Compound & Symmetry & Case & Functional & Computed band gap [eV] & measured \\
\hline
trigonal hafnium niobium aluminum carbide HfNbAlC & #164 & -1.5% uniaxial strain along [0001] & r2SCAN & 0.00 & - \\
orthorhombic strontium zirconium oxide SrZrO$_{3}$ & #38 & - & HSE06@PBE & 5.39 & - \\
orthorhombic hafnium titanium nitride HfTi$_{4}$N$_{5}$ & #71 & +3.6% shear strain between [010] and [001] & PBE & 0.00 & - \\
trigonal magnesium zinc oxide MgZnO$_{2}$ & #156 & - & PBEsol+D3 & 1.86 & Mg0.5Zn0.5O (alloy): band gap 4.5 eV (film, metastable solid solution) \\
rutile-type SiO$_{2}$ & - & at 3 GPa & GW (G0W0 from PBE) & 7.96 & SiO2 (P42/mnm) at ambient pressure: optical gap 8.75 eV (single crystal, 290 K, optical absorption threshold) \\
CuPt-ordered InAlP$_{2}$ & #160 & - & TPSS & 1.43 & In0.5Al0.5P (zincblende random alloy, F-43m): smallest direct gap 2.6 eV (film, low-temperature optical absorption) \\
zinc blende LiCl & - & - & GW (G0W0 from PBEsol) & 8.66 & LiCl (Fm-3m): optical gap 8.6 eV (lowest absorption peak) \\
monoclinic Ba1 F6 Si1 & #10 & - & revPBE & 2.19 & - \\
rhombohedral gallium oxide Ga$_{2}$O$_{3}$ & #148 & on the lattice of Al2O3 & PBE & 3.70 & unstrained Ga2O3 (C2/m): band gap 4.8 eV (approximate) \\
In1 Sb1 Se1 Te2 & - & two-dimensional crystal, +1% biaxial strain in its plane & PBE & 0.59 & - \\
trigonal Al2 B1 In1 N4 & #156 & - & HSE06 & 2.14 & - \\
monoclinic Al4 B1 Ga1 N6 & #8 & at 6 GPa & HSE06@PBE & 4.97 & - \\